AlBP2 [No. 115], -2.25% (110) biaxial strain by PBE0@PBE => calculated smallest direct gap 1.822 eV
perovskite potassium trifluoromagnesate by HSE06 => calculated smallest direct gap 9.832 eV
rutile SnO2 [P42/mnm], +1.5% biaxial strain in the (001) plane by GW (G0W0@PBE) => calculated smallest direct gap 2.070 eV [observed: unstrained SnO2 (P42/mnm): band gap 3.5 eV (approximate)]
K2PtCl6-type rubidium hexachlorozirconate by WC => calculated smallest direct gap 3.422 eV
potassium azide [No. 166] by PBEsol => calculated smallest direct gap 4.545 eV
BeCdSSe [No. 156], -1.5% (0001) biaxial strain by GW (G0W0@PBE) => calculated smallest direct gap 1.832 eV
rock-salt barium monotelluride by mBJ => calculated smallest direct gap 2.556 eV
lanthanum oxide fluoride [No. 166], using the YOF cell parameters by HSE06@PBE => calculated smallest direct gap 6.407 eV
zinc-blende gallium monophosphide [No. 216] by r2SCAN => calculated smallest direct gap 2.279 eV [observed: smallest direct gap 2.78 eV (zincblende, 300 K, at zone centre)]
rock-salt calcium monosulfide [No. 225], +0.8% (001) biaxial strain by GW (G0W0@PBE) => calculated smallest direct gap 4.978 eV [observed: unstrained CaS (Fm-3m): smallest direct gap 5.3 eV]
wurtzite cadmium(II) selenide by PBE => calculated smallest direct gap 0.656 eV [observed: band gap 1.7 eV (hexagonal)]
AlBN2 [No. 8] by HSE06@PBE => calculated smallest direct gap 4.789 eV
sphalerite zinc monoselenide, +2% (110) biaxial strain by mBJ => calculated smallest direct gap 2.619 eV [observed: unstrained ZnSe (F-43m): band gap 2.8 eV (bulk)]
cubic boron monoarsenide [No. 216], +0.8% (111) biaxial strain by BLYP => calculated smallest direct gap 3.193 eV [observed: unstrained BAs (F-43m): smallest direct gap 4.12 eV (298 K, ellipsometry)]
rock-salt BaS [Fm-3m], +1% biaxial strain in the (001) plane by PW91 => calculated smallest direct gap 2.344 eV [observed: unstrained BaS (NaCl type, Fm-3m): smallest direct gap 3.94 eV (single crystal, 2 K, direct gap at X point)]
antifluorite dilithium sulfide [No. 225], under +1.5% shear between [110] and [001] by HSE06 => calculated smallest direct gap 5.431 eV
marcasite-type OsP2 [Pnnm] by GW (G0W0@PBEsol) => calculated smallest direct gap 1.143 eV
GaIn2N3 [No. 71] by HSEsol => calculated smallest direct gap 1.562 eV
AgI [F-43m] by r2SCAN => calculated smallest direct gap 1.791 eV [observed: band gap 2.8 eV (zincblende)]
macedonite (lead(II) titanate), -0.8% (001) biaxial strain by PBE+U (remark: doubtful: it relaxed to a cell whose proportions differ from the given one's by over 8%) => calculated smallest direct gap 2.503 eV
calcium dicarbide-I [No. 139] by PBE => calculated smallest direct gap 2.402 eV
MgSe2Zn [No. 156] by HSE06 => calculated smallest direct gap 2.805 eV
zinc-blende gallium monoarsenide, (001) biaxial strain, ε∥ = -3%, ε⊥ = 0 by PBEsol => calculated smallest direct gap 0.805 eV [observed: unstrained GaAs (cubic, F-43m): band gap 1.42 eV (direct)]
zinc-blende boron monophosphide [No. 216], at a pressure of 2 GPa by LDA => calculated smallest direct gap 3.465 eV [observed: BP (F-43m): smallest direct gap 4.25 eV (film, photo- and electroreflectance)]